AuCu3-type In$_3$Sc (Pm$\bar{3}$m, no. 221) / DFT (PBEsol) (remark: without LO-TO splitting) / top optical phonon 190 cm-1
w-boron nitride / DFT (PBE) (remark: without LO-TO splitting) / top optical phonon 1111 cm-1; vs measured: BN (hexagonal, AA' stacking, P63/mmc): highest zone-centre phonon = 1367 cm⁻¹ (infrared spectroscopy)
Ti-Ru-Ag-Al compound TiRuAgAl (I$\bar{4}$m2, no. 119) / PET-OMat-S (machine-learned potential) (remark: without LO-TO splitting) / top optical phonon 305 cm-1
AgAl3 (Pm-3m) / DFT (PBEsol) (remark: without LO-TO splitting) / top optical phonon 286 cm-1
pyrite-type ruthenium disulfide / DFT (PBEsol) (remark: without LO-TO splitting) / top optical phonon 438 cm-1
ordered Hf$_{0.5}$Zr$_{0.5}$N (P$\bar{6}$m2, no. 187) / PET-MAD-S 1.6 (machine-learned potential) (remark: without LO-TO splitting) / top optical phonon 646 cm-1
indium gallium nitride (In$_2$GaN$_3$) (P$\bar{3}$m1, no. 164) / DFT (PBEsol) (remark: without LO-TO splitting) / top optical phonon 558 cm-1
rock-salt lead sulfide / DFT (LDA) (remark: without LO-TO splitting) / top optical phonon 80 cm-1; vs measured: highest zone-centre phonon = 65 cm⁻¹ (at 300 K)
Ca-Mg-Bi compound CaMg$_2$Bi$_2$ (P$\bar{3}$m1, no. 164), at 4 GPa / DFT (PBEsol) (remark: without LO-TO splitting) / top optical phonon 253 cm-1
CaF2 (Fm-3m) / DFT (PBE) (remark: without LO-TO splitting) / top optical phonon 316 cm-1; vs measured: highest zone-centre phonon = 320 cm⁻¹ (fluorite, Raman spectroscopy)
antifluorite lithium telluride, +1.2% uniaxial strain along [111] / DFT (PBEsol) (remark: without LO-TO splitting) / top optical phonon 305 cm-1
anatase (titanium dioxide) / DFT (LDA) (remark: without LO-TO splitting) / top optical phonon 650 cm-1; vs measured: highest zone-centre phonon = 639 cm⁻¹ (anatase, powder, Raman)